At the PBE0@PBE level, the (112̄0) surface of ordered Ga₀.₅Al₁.₅O₃ (R3̄) (4.8 Å thick layer) shows a calculated direct gap E_g,dir of 5.521 eV. Experimentally, Ga0.5Al1.5O3 (alloy, R-3c) has a band gap of 7.88 eV (film, XPS energy-loss onset).

According to HSE, Al2AsSb (P3m1) has a calculated direct gap E_g,dir of 1.013 eV.